Simulation summary

Q: What does mTASK give for tetragonal potassium hexabromotellurate (K₂TeBr₆) (I4/m, #87)?
A: The computed band gap is 3.2 eV.
Measurements on K2TeBr6 (P21/c) find an optical gap of 2.17 eV (optical).